Calculated properties

Formula  Symmetry  Case  Functional  Theoretical lowest direct band-gap energy E_dir [eV]  experiment
Tl3TaO4  I-43m  -  HSE06@PBE  3.705  -
vacancy-ordered double perovskite Rb2PtCl6  -  -  SCAN  2.204  -
AlBNAs  No. 160  +1.6% equibiaxial strain in (10-10)  LAK  1.062  -
antifluorite Na2Se  Fm-3m  -  HSE06@PBE  2.959  -
InAlN2  No. 166  -  GGA-PBEsol  2.260  Al0.5In0.5N (alloy, wurtzite, P63mc): optical gap 2.56 eV (film, sputtered on sapphire, degenerate n-type 10^20-10^21 cm-3, Burstein-Moss shifted)
MgCdSe2  R-3m  -  TPSS  1.070  -
MgZn2O3  No. 156  -  PBE0  3.689  MgZn2O3 (alloy, P63mc): band gap 3.99 eV (film, optical transmission)
BN  No. 42  -1.5% equibiaxial strain in (010)  HSE06@PBE  6.035  BN (hexagonal (h-BN), P63/mmc): smallest direct gap 6.4 eV (film, 300 K, photocurrent spectroscopy)
SrAlGeH  No. 156  +2% equibiaxial strain in (0001), other strain components zero  GGA-PBEsol  1.135  -
CuAu-ordered InGaP2  -  -2% equibiaxial strain in (001)  GW (G₀W₀@PBE)  1.714  unstrained Ga0.5In0.5P (alloy, F-43m): band gap 1.9 eV (298 K, direct, random alloy (disordered Ga/In))
ScPtSb  F-43m  on the lattice of ScNiSb  GW (G₀W₀@PBEsol)  2.089  -
rock-salt SrO  No. 225  under 6 GPa pressure  PW91  3.313  SrO (NaCl type, Fm-3m) at ambient pressure: smallest direct gap 5.79 eV (single crystal, 2 K, direct gap at X point)
AlSb  -  -  HSE06@PBE  2.198  smallest direct gap 2.2 eV (Gamma-point gap)
Ga3P2N  No. 119  -  r2SCAN+D3(BJ)  0.673  -
antifluorite K2Te  -  uniaxially strained by +1% along [001]  GGA-PBEsol  2.239  -
MgZnSe2  R-3m  -  r2SCAN+rVV10  1.193  -
BAl2P2As  I-4m2  -  LDA (VWN)  0.672  -
MgZnO2  No. 160  +1.5% equibiaxial strain in (0001)  HSE06@PBE  3.417  MgZnO2 (alloy, P63mc): band gap 4.5 eV (film)
BeTe  No. 216  under 1 GPa pressure  GW (G₀W₀@PBE)  4.702  BeTe (zinc blende, F-43m) at ambient pressure: smallest direct gap 4.1 eV (300 K, optical reflection)
zinc-blende ZnS  F-43m  -  HSE06@PBE  3.390  band gap 3.54 eV (zincblende, 300 K, direct)
MgGeO3 ilmenite  -  under 8 GPa pressure  HSE06@PBE  6.236  MgGeO3 (Pbca) at ambient pressure: optical gap 5.68 eV (polycrystal, 295 K, diffuse reflectance)
antifluorite Li2Te  -  -  GGA-PBE  3.141  -
CuScO2  No. 166  with the lattice vectors of NaScO2  vdW-DF-C09  1.155  unstrained CuScO2 (3-layer polytype, R-3m): optical gap 3.88 eV (powder, UV-vis absorption spectra)
InGaN2  P-4m2  -  HSE  1.441  In0.5Ga0.5N (alloy, wurtzite, P63mc): band gap 1.75 eV (film, 295 K, optical absorption)